Computed values

Within PBEsol, monoclinic In₅GaAlAsSb₆ (Cm, monoclinic) is found to have a cell volume per atom of 31.8 A^3/atom.

Within PET-MAD-S 1.6 (machine-learned potential), SnMgF<sub>6</sub> (R-3) is found to have a cell volume per atom of 11.3 A^3/atom.

Within PBEsol, ZnPb<sub>2</sub>SeTe<sub>2</sub> (I-4m2) is found to have a cell volume per atom of 36.8 A^3/atom.

RbK2H2F (I4/mmm) (+1.5% biaxial strain in the (001) plane) was studied in MS1, where its cell volume per atom equals 23.7 A^3/atom.

Within MS2, AlBP<sub>2</sub> (P-4m2) (-0.5% biaxial strain in the (001) plane) is found to have a cell volume per atom of 15.6 A^3/atom.

Within r²SCAN, tetragonal Fr₂RbBiH₂F₄ (I4/mmm, tetragonal) is found to have a cell volume per atom of 23.9 A^3/atom.

Within rVV10, Ti3STe5 (P3m1) is found to have a cell volume per atom of 26.7 A^3/atom.

In<sub>2</sub>Al<sub>2</sub>PAsSb<sub>2</sub> (Fmm2) was studied in r²SCAN, where its cell volume per atom equals 28.0 A^3/atom.

Ti2N2O (I4/mmm) was studied in PBEsol, where its cell volume per atom equals 13.9 A^3/atom.

Bi<sub>2</sub>S<sub>2</sub>Te (C2/m) (-1.5% uniaxial strain along [100]) was studied in rVV10 (remark: doubtful: it relaxed to a cell whose proportions differ from the given one's by over 8%), where its cell volume per atom equals 29.6 A^3/atom.

Within r²SCAN, Pd<sub>2</sub>RbCs<sub>3</sub>Te<sub>4</sub> (C2) is found to have a cell volume per atom of 38.2 A^3/atom.

MgSrO<sub>2</sub> (P4/nmm) was studied in MS2, where its cell volume per atom equals 13.7 A^3/atom.

RbLuO<sub>2</sub> (R-3m) was studied in N12, where its cell volume per atom equals 18.4 A^3/atom. In experiments on RbLuO2 (R-3m), the volume is 15.98 Å³/atom (diffraction).

NbTi<sub>5</sub>CN<sub>5</sub> (P3m1) was studied in GFN1-xTB (tight binding), where its cell volume per atom equals 8.7 A^3/atom.

NbMo7 (Im-3m) was studied in MACE-MPA-0 (machine-learned potential), where its cell volume per atom equals 16.0 A^3/atom.

Within WC, TaKO<sub>3</sub> (Amm2) is found to have a cell volume per atom of 12.7 A^3/atom. Experiment gives TaKO3 (Pm-3m) a volume of 12.69 Å³/atom (298 K, diffraction).

Within LC-ωPBE, ThNa<sub>2</sub>As<sub>2</sub> (P-3m1) is found to have a cell volume per atom of 25.8 A^3/atom.

BiInAu (P6<sub>3</sub>mc) was studied in HSE06, where its cell volume per atom equals 26.7 A^3/atom.

Ca<sub>2</sub>SSe (R-3m) (-1.5% uniaxial strain along [0001]) was studied in PBEsol, where its cell volume per atom equals 23.6 A^3/atom.

fluorite-type NiSi<sub>2</sub> (+1.5% biaxial strain in the (110) plane) was studied in MACE-MPA-0 (machine-learned potential), where its cell volume per atom equals 13.7 A^3/atom. Measurements on unstrained NiSi2 (Fm-3m) find a volume of 13.17 Å³/atom (diffraction).

Within r²SCAN, BaSeBr (Immm) (-1.5% uniaxial strain along [010]) is found to have a cell volume per atom of 36.8 A^3/atom.

ZnTe (F-43m) (-0.8% uniaxial strain along [111]) was studied in LDA, where its cell volume per atom equals 27.6 A^3/atom. Measurements on unstrained ZnTe (F-43m) find a volume of 28.08 Å³/atom (diffraction).

Bi4SSe5 (C2/m) was studied in HSE06, where its cell volume per atom equals 30.8 A^3/atom.

PbCsBr<sub>3</sub> (R-3c) was studied in SCAN+rVV10, where its cell volume per atom equals 39.7 A^3/atom. Experiment gives PbCsBr3 (Pnma) a volume of 39.66 Å³/atom (293 K, diffraction).

Li2CdSiSe3Te (Cm) was studied in MS1, where its cell volume per atom equals 25.6 A^3/atom.

Within N12, RuYRbH<sub>6</sub> (F-43m) is found to have a cell volume per atom of 11.1 A^3/atom.

Within PBEsol, AlInTe<sub>3</sub> (Cc) is found to have a cell volume per atom of 33.1 A^3/atom.

MoWSe<sub>4</sub> (R3m) was studied in r2SCAN+rVV10, where its cell volume per atom equals 20.7 A^3/atom.

Within MACE-MPA-0 (machine-learned potential), InZnY<sub>2</sub> (P4/mmm) (-2.4% uniaxial strain along [001]) is found to have a cell volume per atom of 24.7 A^3/atom.

Within HSEsol, Pt<sub>3</sub>CaB (P4mm) is found to have a cell volume per atom of 15.3 A^3/atom.

InCdAsS (R3m) was studied in r2SCAN-L, where its cell volume per atom equals 27.3 A^3/atom.

Within MACE-MPA-0 (machine-learned potential), ZnTl2SnAs4 (I-42m) is found to have a cell volume per atom of 28.7 A^3/atom.